Calculated properties

Task: estimate the PBE+SOC result for Ca2Si (P63/mmc, no. 194).
Answer: calculated band gap 0.00 eV
Experiment gives Ca2Si (Pnma) a band gap of 0.9 eV (298 K, from conductivity slope or optical absorption edge, not stated which).

Task: estimate the r²SCAN+D3(BJ) result for GaTaS2Se2 (Pm, no. 6).
Answer: calculated band gap 0.41 eV

Q: What does DFT-PBEsol give for wurtzite InSb (pressurized to 0.5 GPa)?
A: The calculated band gap is 0.00 eV.
When InSb (zinc blende, F-43m) at ambient pressure is measured, the band gap is 0.24 eV.

Task: estimate the HSE06@PBE result for anti-Ruddlesden-Popper Sr4P2O (I4/mmm, no. 139).
Answer: calculated band gap 2.06 eV

Task: estimate the PBE+SOC result for TaRu3 (Pm-3m, no. 221).
Answer: calculated band gap 0.00 eV

Q: What does DFT-PBEsol give for In2SbCl (Pmn21, no. 31) (+2% axial strain in the [010] direction)?
A: The calculated band gap is 0.22 eV.

Task: estimate the vdW-DF-C09 result for TaNbV2O10 (Pm, no. 6).
Answer: calculated band gap 0.74 eV

Q: What does DFT-PBEsol give for a sheet of WTe2 (+2% biaxial strain in its plane)?
A: The calculated band gap is 0.99 eV.

Q: What does GW (G0W0@PBE) give for ZrO2 (P42/nmc) (+2% uniaxial strain along [110], other dimensions held)?
A: The calculated band gap is 5.28 eV.
Experimentally, unstrained ZrO2 (tetragonal, P42/nmc) has a band gap of 5.8 eV.

Task: estimate the HSE06@PBE result for SnGeBi4Te8 (C2/m, no. 12).
Answer: calculated band gap 0.69 eV

Q: What does DFT-PBEsol give for NiAs-type PdSb (under biaxial strain of +4.5% in the (10-10) plane)?
A: The calculated band gap is 0.00 eV.
When unstrained PdSb (B8_1, P63/mmc) is measured, the band gap is 0 eV (a metal, no gap).

Task: estimate the DFT-PBEsol result for FeBiO3 (R3c, no. 161) (remark: not the ground state).
Answer: calculated band gap 0.00 eV

Q: What does AM05 give for HfTaNb2N4 (R-3m, no. 166)?
A: The calculated band gap is 0.00 eV.

Task: estimate the DFT-PBE result for CaCuTiO4 (I4mm, no. 107).
Answer: calculated band gap 0.00 eV

Q: What does PW91 give for AgO2 (P42/mnm)?
A: The calculated band gap is 0.00 eV.

Q: What does GFN1-xTB (tight binding) give for Nb5Se4 (I4/m)?
A: The calculated band gap is 0.00 eV.
Measurements on Nb5Se4 (I4/m) find a band gap of 0 eV (a metal, no gap).